Simulation summary

When the (11-20) surface of Zn2SSe (space group R3m) (5.8 Å film) is calculated with DFT-LDA, the calculated direct band gap is 2.142 eV.
When rock-salt zirconium(III) nitride is calculated with GGA-PBE, the V/N is 12 Å³/atom. Experiment gives it a volume of 11.99 Å³/atom (diffraction).
We ran DFT-LDA on the Re1 Si4 V1 (100) surface (space group C2/m) (slab thickness = 3.9 Å) and found that its DOS within ~0.2 eV of E$_F$ is 1.416 states/eV per atom.
When the Ag3 In1 (11$\bar{2}$0) surface (space group P$\bar{6}$m2) (slab thickness = 6.1 Å) is calculated with GGA-PBE, the calculated electronic band gap is 0.0 eV.